Simulation summary

* full-Heusler AlFe₂V, biaxially strained by -1% in the (001) plane: SCAN computed band gap 0.25 eV
* La₂GeBr₂ (P3̄m1, No. 164), at the lattice parameters of La₂SiBr₂: LDA+SOC computed band gap 0.20 eV
* Co₂CeBaO₆ (P4/mmm, No. 123), pressurized to 6 GPa: r²SCAN (remark: doubtful: so small a gap may close between the k-points) computed band gap 0.08 eV
* SnAgPd₂ (Pmmm, No. 47): TPSS computed band gap 0.00 eV
* dolomite (MgCaC₂O₆), uniaxial [112̄0] strain of -0.8%: HSE computed band gap 7.20 eV
* HfCrCN (I4̄m2, No. 119): r²SCAN computed band gap 0.00 eV
* rock-salt CdS (Fm-3m), at 7.5 GPa: r2SCANh computed band gap 1.31 eV [lab value: CdS (P63mc) at ambient pressure: band gap = 2.42 eV]
* NiCaGe₂ (Cmcm, No. 63): r²SCAN computed band gap 0.00 eV
* CNH₆F (R3m, No. 160): PBEsol+D3 computed band gap 6.28 eV
* NiCo₂TiSi₅ (P3m1, No. 156): HSE computed band gap 0.00 eV
* cubic trisilver phosphate, +1.6% uniaxial deformation along [001], cell otherwise fixed: sX-LDA computed band gap 1.83 eV
* PtLa₄O₈ (Cmmm, No. 65), at the lattice parameters of La₄NiO₈: DD-r2SCANH computed band gap 3.43 eV
* Hg2SO4 (P2/c), -1.2% biaxial strain in the (001) plane: HSE06@PBE computed band gap 3.11 eV
* Co₆CrY (P4/mmm, No. 123): LDA computed band gap 0.00 eV
* CuV₅ (P4/mmm, No. 123): BLYP computed band gap 0.00 eV
* delafossite CoPtO₂, uniaxial [0001] strain of +3%: LDA computed band gap 0.00 eV [lab value: unstrained CoPtO2 (delafossite 3R, R-3m): band gap = 0 eV (metallic, no gap)]